SbNS2Cl6 [Immm], at 6 GPa / PBEsol+D3 / calculated band gap 0.96 eV
Ru3Ni [Imm2] / HSE06 hybrid DFT / mean density of states in a window of roughly ±0.2 eV centred on EF 0.658 states/eV per atom / avg. Fermi velocity vF 5.070 10⁵ m/s / shear modulus (VRH average) 154.3 GPa / E_VRH 399.4 GPa / Poisson's ratio (Hill) 0.294 / polycrystalline P-wave velocity 6.666 km s⁻¹
diruthenium trisilicide (Ru2Si3) [P-3m1] / r2SCAN meta-GGA / theoretical density 6.797 g/cm³ / average nearest-neighbor distance 2.401 angstrom / unit-cell parameter a 4.020 angstrom / length of lattice vector c 4.999 angstrom / mean distance d_avg of the 7 nearest atoms from the Ru site 2.479 angstrom [measured: Ru2Si3 (orthorhombic Ru2Ge3 type, Pbcn): density 6.96 g/cm³ (X-ray density)]
BaYFeNiO5 [P4mm] / PBEsol+SOC (remark: doubtful) / net magnetization 0.34 μB per atom
Ta2Ru2Al [P4/mbm] / DFT (PBEsol) / ΔEf -0.18 eV atom⁻¹
Au2ZnSnS4 [P-42c] / mBEEF (remark: doubtful: it includes the strain energy of another functional's geometry) / ΔEf -0.25 eV atom⁻¹
Ag2ZnAsSeS3 [Cc] / DFT (PBEsol) / mean density of states in a window of roughly ±0.4 eV centred on EF 0.341 states/eV per atom / total energy with respect to the P1-ordered phase 2.882 meV/atom
C7H4NiO2S7 [C2/c], at p = 4 GPa / vdW-DF-cx / mean atomic volume 12.3 Å^3/atom [measured: C7H4NiO2S7 (C2/c) at ambient pressure: volume 15.38 Å³/atom (diffraction)]
Mn2Au5 [C2/m], FM / DFT-LDA / net magnetization 1.15 μB per atom
RhC6N6H3 [P-31m], biaxially strained by -1.2% in the (0001) plane / HSE06 hybrid DFT / unit-cell parameter a 6.633 angstrom / length of lattice vector c 5.741 angstrom / theoretical density 1.989 g/cm³ / average nearest-neighbor distance 1.223 angstrom / shortest C–neighbor distance in the first coordination shell 1.149 angstrom / maximum distance from C to its first-shell neighbors 1.149 angstrom [measured: unstrained RhC6N6H3 (trigonal, P-31m): a = 6.56, c = 5.89 Å]
Cu5Co7 [P3m1] / MACE-MPA-0 (machine-learned potential) / ΔEf 0.09 eV atom⁻¹
Sb4Te3 [R-3m] / r2SCAN meta-GGA / second-order elastic constant C44 21.45 GPa / Poisson's ratio (Hill) 0.238 / polycrystalline P-wave velocity 2.812 km s⁻¹ / transverse sound velocity vt of the polycrystalline aggregate 1.649 km s⁻¹ / Debye temperature ΘD from the average sound velocity 169.4 K
Fe2Co3PtNi2 [Pmm2] / EAM (force field) / K0 173 GPa
Cs2CuSnTeSe3 [Cm] / HSE06 hybrid DFT / ΔEf -0.70 eV atom⁻¹
CdZnSSe [P6_3mc], biaxially strained by -1% in the (10-10) plane / HSE06 hybrid DFT / calculated band gap 2.26 eV [measured: Cd0.5Zn0.5S0.5Se0.5 (wurtzite, P63mc): band gap 2.45 eV (film, 300 K, optical transmission)]
RuNiAl2 [P4/mmm] / optB86b-vdW / ΔEf -0.68 eV atom⁻¹